Calculated properties

| compound | symmetry | system | method | remark | result | experimental value |
|---|---|---|---|---|---|---|
| CaHf3B8 | P6/mmm | - | LDA | - | density 9.17 g/cm³; energy above competing phases 19 meV/atom; states at Fermi level 0.18 per eV per atom | - |
| TlLaSe2 | Fd-3m, #227 | temperature: 600, bands: hse06, carriers: holes, doping: 19 | strained cells' stresses (r2SCAN+rVV10) | - | longitudinal modulus, as AMSET was given it 72 GPa | - |
| AgAs2 | P21/c | temperature: 600, bands: hse06, carriers: electrons, doping: 19 | strained cells' stresses (r2SCAN) | - | longitudinal modulus, as AMSET was given it 86 GPa | - |
| Ag2HgO2 | C2/m | - | r2SCAN+rVV10 | - | volume 17.1 Å³/atom | Ag2HgO2 (P43212): volume 16.05 Å³/atom (diffraction) |
| Cs2Au3(019) surface | Immm, #71 | - | r2SCAN+rVV10 | - | surface energy 0.35 J/m2 | - |
| Pb3Y2Si3O12 | P63/m | - | r2SCAN | - | density 6.38 g/cm³; energy above competing phases -25 meV/atom; cohesive energy 6.04 eV/atom | - |
| CeTa3S6 | P6322, #182 | temperature: 300 | Boltzmann equation in r2SCAN | without scattering by spins | mean lattice thermal conductivity at 300 K by the Boltzmann equation in r2SCAN 10.97 W/(m K); lattice thermal conductivity in r2SCAN at 300 K in the worst direction 4.31 W/(m K); ratio of the lattice thermal conductivity in r2SCAN at 300 K in the best direction to that in the worst 3.3 | - |
| Cr2TiV2O10 | P42nm, #102 | - | r2SCAN+U | - | computed band gap 0.87 eV | - |
| Pd2BeB | Amm2 | - | anisotropic Eliashberg theory in r2SCAN | - | superconducting temperature by anisotropic Eliashberg theory in r2SCAN 1.2 K | - |
| GdNiO3 | Pnma, #62 | - | r2SCAN+U | - | volume 10.8 Å³/atom | - |
| Sr4Be6AlSi | P-6m2, #187 | - | r2SCAN+rVV10 | - | net magnetic moment 0.00 μB/atom | - |
| MgNbRuIn | F-43m | - | r2SCAN+rVV10 | - | bulk modulus 156 GPa | - |
| Zn3AsP | P42/nmc, #137 | - | HSE06 | - | computed band gap 0.99 eV | - |
| Cs2HgSbCl6 | Fm-3m | wavelength: 633, thickness: 10 | r2SCAN+rVV10, for the best-conducting or the mean polarisation | - | energy of the lowest plasmon for the best-conducting or the mean polarisation 1.08 eV; photon energy at which transitions between bands give an ε2 of 1 for the best-conducting or the mean polarisation 1.26 eV | - |
| BaLa2O4 | Fd-3m, #227 | - | HSE06 | - | computed band gap 4.84 eV | - |
| cubic BaF2 | Fm-3m | temperature: 300 | HSE06 | - | lattice thermal conductivity along c at 300 K by the Boltzmann equation in HSE06 5.27 W/(m K) | thermal conductivity 11.7 W/(m K) |
| KTlGa2Te3 | P2/m, #10 | - | r2SCAN+rVV10 | - | density 5.42 g/cm³; energy above competing phases 11 meV/atom; cohesive energy 3.01 eV/atom | - |
| YCuO3 | Pnma | - | r2SCAN+U | - | bulk modulus 187 GPa | - |
| CdIn2PbP4 | I-4, #82 | - | r2SCAN+rVV10 | - | shear modulus 30 GPa; Young's modulus 78 GPa | - |
| triclinic CuWO4 | P-1 | - | r2SCAN+U | - | largest atomic moment 0.73 μB; magnetisation 0.00 T; lead of parallel spins over the best other order -9 meV per magnetic atom | ordered moment 0.67 μB (triclinic cuproscheelite, for Cu) |
| In4GeTe5 | I4/m, #87 | - | r2SCAN+rVV10 | - | mean ε2 of the transitions between bands from 800 to 2500 nm 24.9; mean absorption of a small sphere in water from 700 to 1350 nm 9.2 μm² per μm³; mean absorption of a small sphere in water from 400 to 700 nm 11.3 μm² per μm³ | - |
| MgGa2O4 | P4122 | - | a fit to the RPA's screening (on r2SCAN's bands) | - | inverse range of the screening 1.45 Å⁻¹ | - |
| Ti2P4O13S | P1 | - | r2SCAN+rVV10 | - | density 2.85 g/cm³; energy above competing phases 95 meV/atom; cohesive energy 5.69 eV/atom | - |
| TbScSe2 | R-3m, #166 | - | r2SCAN | - | volume 22.2 Å³/atom | - |
| Ta4Be2C5 | P-3m1 | - | r2SCAN | - | volume 10.0 Å³/atom | - |
| WOF4(231) surface | I4/m, #87 | - | r2SCAN+U+rVV10 | - | surface energy 0.08 J/m2 | - |
| Hf4C3N | Pm-3m | - | r2SCAN, from the optical spectrum | - | plasma energy of the free electrons 5.03 eV | - |
| Ag2Sn | P-3m1, #164 | - | r2SCAN+rVV10 | - | volume 19.8 Å³/atom | - |
| BaNiF6 | R-3m, #166 | element: F | PBEsol | - | mean shielding of ¹⁹F 419 ppm; spread of ¹⁹F's shielding between its sites 0 ppm | - |
| NaLiBaGaAlO2N2 | P2/m, #10 | - | r2SCAN | - | shear modulus 62 GPa; Young's modulus 154 GPa | - |
| Zr2TiS3Cl3 | P2/c | - | r2SCAN+rVV10 | - | volume 21.8 Å³/atom | - |
| AgAlSi2As4(102) surface | I-42m, #121 | - | r2SCAN | - | surface energy 0.56 J/m2 | - |